Calculated properties

Compound	Symmetry	System	Theory	Remark	Result	measured
baddeleyite-type TiO2	P21/c	+3% uniaxial strain along [010]	HSE06	-	longest O bond length in the first coordination shell 2.276 Å; ⟨ε⊥⟩ -0.840 %	-
In2Ga2SSe5	P-3m1	-	HSE12	doubtful	calculated electronic band gap 0.62 eV	-
W2MoS4Te2	Cm	-	HSE06+D3(BJ)	-	calculated electronic band gap 1.24 eV	-
NaTe3	#12	-	HSE06	-	calculated electronic band gap 0.00 eV	-
B2 IrAl	Pm-3m	+0.75% biaxial strain in the (111) plane	HSE06	doubtful	density of states N(E) averaged over approximately EF ± 0.2 eV 0.153 states/eV per atom; average vF 6.341 10⁵ m/s	-
Cd3Sn3Se5Te	C2/m	on the lattice of Pb3Sn3Se5Te	HSE06	-	calculated electronic band gap 0.00 eV	-
LaAlO	#129	-	PBEsol	-	cell volume per atom 21.9 A^3/atom	-
Ba3La6CoCu2	#163	-	MACE-MPA-0 (machine-learned potential)	-	ω_max(Γ) of the simulation cell 129.5 1/cm; relative energy vs. the P-31m ordering with 67% heteroatomic pairs -6.231 meV per atom	-
Ir3Rh3Pt2Al8	Fmm2	Fmm2 order with 71% unlike pairs	rev-vdW-DF2	doubtful: it includes the strain energy of another functional's geometry	relative energy vs. the Fmm2 ordering with 57% heteroatomic pairs -5.317 meV per atom	-
hexagonal SrNiO3	P63/mmc	+2.4% biaxial strain in the (11-20) plane, other dimensions held	HSE06	-	mean NN distance 2.027 Å; minimum first-shell distance around Ni 1.859 Å; longest Ni bond length in the first coordination shell 1.860 Å	-
Sn3S3Se2Te	#156	+1.6% (0001) biaxial strain	M06-SX	doubtful: the average over energy may be far from the value at the Fermi level itself, and can even change the other way	density of states N(E) averaged over approximately EF ± 0.2 eV 0.055 states/eV per atom	-
C3H3N7O3	#2	+0.8% (100) biaxial strain	HSE06+D3	-	calculated electronic band gap 4.44 eV	-
cubic double perovskite Ba2BiTaO6	-	-	r²SCAN	-	cell volume per atom 16.0 A^3/atom	-
Cs2Li2RhO4	#71	+2% (001) biaxial strain	r²SCAN	-	longest Cs bond length in the first coordination shell 3.692 Å; out-of-plane strain ε⊥ for the (001) orientation -1.040 %	-
Cr2Co3Ir3	#69	uniaxial strain ε = +2.25% along [100]	PBEsol	doubtful	longest Cr bond length in the first coordination shell 2.581 Å; ⟨ε⊥⟩ -0.506 %	-
Sn3Ge2Si	#156	+1.5% (0001) biaxial strain	MACE-MPA-0 (machine-learned potential)	-	cell volume per atom 29.2 A^3/atom	-
CoWAs2	P63/mmc	-	LDA	-	density of states N(E) averaged over approximately EF ± 0.2 eV 0.499 states/eV per atom	-
MgZn8	#139	-	PET-OMAD-S (machine-learned potential)	-	G_Hill 5.67 GPa; modulus of elasticity (Hill average) 16.63 GPa; C11 92.19 GPa; C12 91.48 GPa; C13 70.61 GPa; C33 113.6 GPa	-
Sr4ZnCdSi4O2S12	#81	uniaxial strain ε = +2% along [100]	HSE06	-	average electron effective mass 0.36 m_0	-
Cr3PtN	#115	-	PBEsol	-	density of states N(E) averaged over approximately EF ± 0.4 eV 1.042 states/eV per atom; maximum local spin moment 1.145 Bohr magnetons; magnetocrystalline anisotropy per atom (positive favours an easy axis over an easy plane) 0.057 meV per atom; magnetocrystalline anisotropy energy per unit volume (positive values favor an easy axis) 0.823 MJ/m³; orbital moment of the most magnetic element 0.014 Bohr magnetons	-
YAlCO	P63mc	-	AM05	-	cell volume per atom 13.3 A^3/atom	-
cadmium telluride	#139	-	r2SCAN+rVV10	-	cell volume per atom 31.9 A^3/atom	CdTe (F-43m): volume = 34.01 Å³/atom (diffraction)
Sr3PSb	#59	-	PBEsol	-	formation energy per atom -1.06 eV per atom	-
Al3Ga4N4As3	#44	-	MACE-MPA-0 (machine-learned potential)	doubtful: it relaxed to a cell whose proportions differ from the given one's by over 8%; without LO-TO splitting	maximum zone-center phonon frequency (no LO-TO splitting) 575 1/cm	-
Cs2PbCl5Br	#107	-	mBEEF	-	average electron effective mass 0.60 m_0	-
Ti4FeCu3	#123	-	EAM (force field)	-	cell volume per atom 14.5 A^3/atom	-
TaMoCo3Cu	#160	-	WC	doubtful: the result may owe much to the strain of another method's geometry	net magnetization 0.58 μB per atom	-
monoclinic BaBiO3	C2/m	-3% uniaxial strain along [001]	HSE06	-	cell volume per atom 16.3 A^3/atom	unstrained BaBiO3 (C2/m): volume = 16.51 Å³/atom (diffraction)
ScTaCoSi2	#12	pressurized to 2 GPa	AM05	-	density of states N(E) averaged over approximately EF ± 0.2 eV 0.660 states/eV per atom	-
LuZnPO	#166	-	MACE-MPA-0 (machine-learned potential)	-	G_Hill 53.34 GPa; modulus of elasticity (Hill average) 137.8 GPa; C11 190.0 GPa; C12 75.60 GPa; C13 65.40 GPa; C33 197.2 GPa	-
Sn2Pb5Si	#25	-	r²SCAN	-	volumetric mass density 7.272 g/cm³; mean NN distance 2.856 Å; lattice parameter a 4.613 Å; lattice parameter b 4.698 Å; lattice constant c 13.71 Å; mean distance d_avg of the 4 nearest atoms from the Pb site 2.941 Å	-
Zr4Fe2IrRh	#123	-	PET-OMat-S (machine-learned potential)	-	formation energy per atom -0.52 eV per atom	-